Simulation summary

Within MACE-MPA-0 (machine-learned potential), RhCuAl2 (Fm-3m) is found to have a G_VRH of 46.48 GPa, a VRH-averaged elastic modulus E of 127.5 GPa, a C11 of 186.4 GPa, a C12 of 155.6 GPa, a C44 of 93.25 GPa and a Voigt-Reuss-Hill Poisson ratio ν_VRH of 0.372.

cubic GeTe was studied in PBE, where its G_VRH equals 41.20 GPa, its VRH-averaged elastic modulus E equals 96.13 GPa and its structural energy difference relative to the R3m form equals 22.20 meV/atom. Experiment gives GeTe (R3m) a shear modulus of 20 GPa (resonant ultrasound spectroscopy at room temperature) and a Young's modulus of 50.9 GPa (resonant ultrasound spectroscopy at room temperature).